Calculations on Ge3C in P3m1 with MACE-MPA-0 (machine-learned potential) yield a mean atomic volume of 18.7 Å3/atom.

With PET-OMAD-S (machine-learned potential), we obtain for KInBr2 in P-3m1, no. 164 a polycrystalline shear modulus in the Voigt-Reuss-Hill approximation of 5.66 GPa, a Hill Young's modulus E_H of 15.33 GPa, a c11 of 20.99 GPa, a c12 of 15.30 GPa, a c13 of 14.70 GPa and a c33 of 28.88 GPa.

With HSE06, we obtain for stannite Cu2ZnSnS4 (+1.6% uniaxial strain along [001]) a calculated VBM–CBM gap of 1.19 eV.

With AM05, we obtain for LiH in Fm-3m, no. 225 (+2% biaxial strain in the (001) plane) an E_strain of 1.838 meV/atom and an average in-plane stress (tensile positive) of 1.742 GPa.

With PBE, we obtain for Ge4C in C2/m, no. 12 (remark: doubtful: it includes the strain energy of another functional's geometry) a ΔE_f of 0.41 eV per atom.

With PBEsol, we obtain for Y3CdAlS7 in P6_3, no. 173 (+0.75% biaxial strain in the (0001) plane) a mean atomic volume of 20.6 Å3/atom.

Calculations on a 2D sheet of CuAlI4 (+0.5% biaxial strain in its plane) with PW91 yield a CBM depth below vacuum of 4.29 eV.

With LDA, we obtain for WMo6CrN8 in Pm, no. 6 a ΔE_f of -0.81 eV per atom.

Calculations on MoReTe4 in P-6m2, no. 187 (at 3 GPa) with rev-vdW-DF2 yield a relative change in volume ΔV/V_0 of -6.732 %.

With PBEsol, we obtain for Hf2Zr3C5 in R-3m (-0.5% uniaxial strain along [1-100]) an electronic DOS in a window of about ±0.2 eV centered on the Fermi energy of 0.149 states/eV per atom, an E_strain of 0.436 meV/atom and an axial stress under uniaxial loading (tensile positive) of -2.120 GPa.

With PBE, we obtain for Ir3Ag2Cu in P3m1, no. 156 (on the lattice of Co3Ag2Cu) an electronic DOS in a window of about ±0.4 eV centered on the Fermi energy of 0.793 states/eV per atom.

With PBE+U, we obtain for Co2Re2O7 in R-3m, no. 166 a maximum site-projected spin moment of 2.780 Bohr magnetons.

Calculations on PbTiO3 in Pm-3m (on the lattice of BaTiO3) with PET-MAD-S 1.6 (machine-learned potential) yield an incompressibility of 154 GPa. As measured, unstrained PbTiO3 (P4mm) has a bulk modulus of 81.56 GPa.

Calculations on Sr2CuWO6 in Fm-3m, no. 225 with PBEsol yield a net spin moment of 0.10 μ_B/atom.

Calculations on Na3AsS4 in P-421c (-1.2% biaxial strain in the (100) plane) with HSE06@PBE yield a calculated VBM–CBM gap of 2.48 eV.

Calculations on Ga5AlAs6 in R3, no. 146 with GFN1-xTB (tight binding) yield a c44 of 22.76 GPa, a VRH Poisson's ratio of 0.274, a Vickers hardness (empirical model) of 4.411 GPa, a polycrystalline longitudinal sound velocity of 4.407 km/s, a polycrystalline transverse sound velocity of 2.458 km/s and a Debye characteristic temperature from elastic data of 284.0 K.

With GFN1-xTB (tight binding), we obtain for SiC3 in P-4m2, no. 115 a polycrystalline shear modulus in the Voigt-Reuss-Hill approximation of 221.7 GPa, a Hill Young's modulus E_H of 538.5 GPa, a c11 of 602.4 GPa, a c12 of 77.44 GPa and a c13 of 212.7 GPa.

With PBEsol, we obtain for FeB-type MnB in Pnma, no. 62 (at 1.5 GPa) a longest B–X distance (X = first-shell neighbor) of 1.796 Å and a relative change in volume ΔV/V_0 of -0.534 %.

With PBE, we obtain for CaCd2 in P6/mmm, no. 191 an electronic DOS in a window of about ±0.4 eV centered on the Fermi energy of 0.591 states/eV per atom.

Calculations on LiBeAs in P4/nmm (+2% uniaxial strain along [100], other dimensions held) with GLLB-SC yield an electron effective mass of 0.34 m₀.

Calculations on a 2D sheet of NbS2Br2 with r2SCAN yield an average in-plane Young's modulus Y_2D of 49.50 N/m.

Calculations on SnSi2CGe2 in Imm2, no. 44 (+3.6% biaxial strain in the (100) plane) with PBE yield a lattice constant a of 3.789 Å, a cell parameter along the b axis of 11.73 Å, a lattice parameter c of 5.621 Å, a crystallographic density D_x of 4.414 g cm⁻³, a mean nearest-neighbor separation of 2.169 Å and a shortest Sn nearest-neighbour distance of 2.326 Å.

Calculations on Ti2WMoAl12 in P4/mmm, no. 123 with EAM (force field) (remark: doubtful: it relaxed to a cell whose proportions differ from the given one's by over 8%) yield a c44 of 28.92 GPa, a VRH Poisson's ratio of 0.341, a polycrystalline longitudinal sound velocity of 4.706 km/s, a polycrystalline transverse sound velocity of 2.312 km/s and a Debye characteristic temperature from elastic data of 301.1 K.

Calculations on PdSi in Pm-3m, no. 221 (at 1.5 GPa) with r2SCAN (remark: without LO-TO splitting) yield a highest optical phonon frequency at Γ of 150 cm-1.

Calculations on Cs2AgYBr6 in P4/mmm, no. 123 (P4/mmm order with 33% unlike pairs) with r2SCAN yield a calculated VBM–CBM gap of 0.70 eV.

With PET-OMAD-S (machine-learned potential), we obtain for Zr2NbO6 in P-3m1 a mean atomic volume of 10.6 Å3/atom.

Calculations on Se in Pm-3m, no. 221 with PBE+D3(BJ) yield a mean atomic volume of 21.7 Å3/atom. Experiment gives Se (P21/c) a volume of 29.81 Å³/atom (299 K, diffraction).

With r2SCAN, we obtain for GeC5Si2 in Cm, no. 8 (-1% uniaxial strain along [100]) a calculated minimum vertical band gap of 2.088 eV.

Calculations on Cd2SSe in P4/mmm, no. 123 with PBE yield a mean atomic volume of 22.3 Å3/atom.

Calculations on Ag2PdSn in Pm, no. 6 (-1% uniaxial strain along [001]) with PBEsol yield an electronic DOS in a window of about ±0.2 eV centered on the Fermi energy of 0.355 states/eV per atom, an E_strain of 0.483 meV/atom and an axial stress under uniaxial loading (tensile positive) of -0.960 GPa.

Calculations on Al4P3As in R3m with PBEsol yield a min. optical phonon freq. at Γ (imag. as negative) of 67.26 cm-1.

With PBE, we obtain for orthorhombic ZnGeN2 (+1.5% shear strain between [001] and [010]) a calculated VBM–CBM gap of 1.91 eV. In the lab, unstrained ZnGeN2 (Pna21) shows a band gap of 3.2 eV (powder, diffuse reflectance at room temperature).